Computed values

| Crystal | Space group | System | Functional | Remark | Result | measured |
|---|---|---|---|---|---|---|
| Zr3S5Se | P1 | Te substituting for Se, 1 in 4 | r2SCAN+D3(BJ) | - | lattice parameter a 3.700 Å; lattice parameter b 5.980 Å; c-axis lattice parameter 9.778 Å; average nearest-neighbor distance at the 3-coordinate dopant site 2.887 Å; change in average atomic volume 1.455 % | - |
| monoclinic KMgCuS<sub>2</sub> | P2/c | neutral copper vacancy (V<sub>Cu</sub>), 40-atom cell, chemical potentials of the pure elements | LDA | doubtful: it includes the strain energy of another functional's geometry | ΔE<sub>f</sub> 1.16 eV | - |
| tetragonal Sc<sub>5</sub>Ir<sub>4</sub>Ga | P4/mmm | - | SG4 | doubtful: it includes the strain energy of another functional's geometry | ΔH<sub>f</sub> -0.89 eV/atom | - |
| TiFePt2 | I4/mmm | - | HSE06 | doubtful: it includes the strain energy of another functional's geometry | ΔH<sub>f</sub> -0.92 eV/atom | - |
| hexagonal YNi<sub>3</sub>AlB | P6/mmm | neutral nickel-on-boron antisite (Ni<sub>B</sub>), 36-atom supercell | HSE06 | - | density of states within about 0.4 eV of the Fermi energy 0.383 states/eV per atom | - |
| GeO<sub>2</sub> | - | (001) film, about 10 Å thick, with selenium in place of the outermost oxygen | PBEsol | - | mean nearest-neighbour (NN) spacing 1.852 Å; thickness t measured between outermost atomic centres 10.93 Å; shortest interatomic distance between a substituted site and the remainder of the film 2.332 Å | - |
| (11-20)-oriented rhombohedral SrPtAl<sub>2</sub> surface | R-3m | film 8.6 angstroms in thickness | MGGAC | doubtful | density of states within about 0.2 eV of the Fermi energy 0.595 states/eV per atom | - |
| wolframite InTaO<sub>4</sub> | - | silicon on the oxygen site (Si<sub>O</sub>) (next to 1 In and 2 Ta), substituted fraction x = 1/16 | MACE-MPA-0 (machine-learned potential) | - | substitutional energy 7.36 eV | - |
| tetragonal Mg<sub>3</sub>RhCu<sub>2</sub> | P4/mmm | - | HSE06 | doubtful: it includes the strain energy of another functional's geometry | ΔH<sub>f</sub> -0.30 eV/atom | - |
| trigonal HfTi<sub>3</sub>Si<sub>2</sub>C<sub>6</sub> | P3m1 | neutral carbon vacancy (V<sub>C</sub>) (site 4 of 6), 48-atom supercell | r2SCAN | doubtful | M<sub>tot</sub> per cell 0.377 μB; largest local magnetic moment (spin contribution) 0.117 μB | - |
| Ba2LaRuO6 | R-3, rhombohedral | Ti on the La site, 1 in every 4 substituted | r2SCAN | not the ground state | calculated widest gap in the density of states around E<sub>F</sub> 0.714 eV; calculated HOMO-LUMO gap 0.000 eV | - |
| Ca3NiIn3Ge2 | P-62m | - | PBEsol | - | C<sub>33</sub> 98.30 GPa; C<sub>44</sub> 54.41 GPa; ν (Hill average) 0.221; polycrystalline longitudinal sound velocity 4.553 km/s; transverse wave speed c<sub>T</sub> in a polycrystalline solid 2.724 km/s; θ<sub>D</sub> from the mean sound velocity 321.4 K | - |
| Ca4Bi4O8IBr2Cl | P1 | - | PBEsol | doubtful | hole effective mass (harmonic mean over directions) 2.307 mₑ | - |
| In2AsPS6 | Imm2 | - | r2SCAN | - | volume per atom 25.5 A^3/atom | - |
| (11-20)-oriented hexagonal Hf<sub>4</sub>InGaN<sub>2</sub> surface | P-6m2 | film 8.0 angstroms in thickness | optB88-vdW | - | electron work function 3.62 eV | - |
| (11-20)-oriented trigonal Fe<sub>5</sub>Co surface | P-3m1 | film 5.9 angstroms in thickness | vdW-DF2 | doubtful: it includes the strain energy of another functional's geometry | surface energy 1.92 J/m^2 | - |
| (1 0 0)-oriented monoclinic NbAs<sub>2</sub> surface | C2/m | film 12.2 angstroms in thickness | WC | doubtful: it includes the strain energy of another functional's geometry | surface energy 1.69 J/m^2 | - |
| orthorhombic Sr<sub>5</sub>Cu<sub>3</sub> | Fmmm | neutral copper vacancy (V<sub>Cu</sub>) (9-fold site), 32-atom supercell | r2SCAN | - | density of states within about 0.4 eV of the Fermi energy 0.721 states/eV per atom | - |
| Sr<sub>2</sub>MgAu | - | (110) film, around 8 Å in thickness, indices relative to the ordered structure's axes | HSE06 | - | electron work function 2.55 eV | - |
| rhombohedral Pb<sub>3</sub>Sn<sub>2</sub>Se<sub>4</sub>Te | R3m | - | HSE06 | - | volume per atom 29.6 A^3/atom | - |
| hexagonal Zr<sub>2</sub>SbP | P6<sub>3</sub>/mmc | - | PBEsol | - | volume per atom 20.6 A^3/atom | - |
| (1 1 0)-oriented cubic CsK<sub>2</sub>Sb surface | Fm-3m | film 12.1 angstroms in thickness | PBEsol | - | E<sub>vac</sub> − E<sub>VBM</sub> 2.54 eV | CsK2Sb (Fm-3m): ionisation energy = 1.93 eV (film, photoemission spectral response) |
| tetragonal Sc<sub>2</sub>VIr<sub>5</sub>B<sub>2</sub> | P4/mbm | - | LDA | - | density of states within about 0.4 eV of the Fermi energy 0.617 states/eV per atom; spin polarization near E<sub>F</sub> 17.17 %; largest local magnetic moment (spin contribution) 0.583 μB | - |
| (1 0 0)-oriented tetragonal NpCuPO surface | P4/nmm | film 5.6 angstroms in thickness | PBEsol | - | net spin moment 0.79 μ_B/atom | - |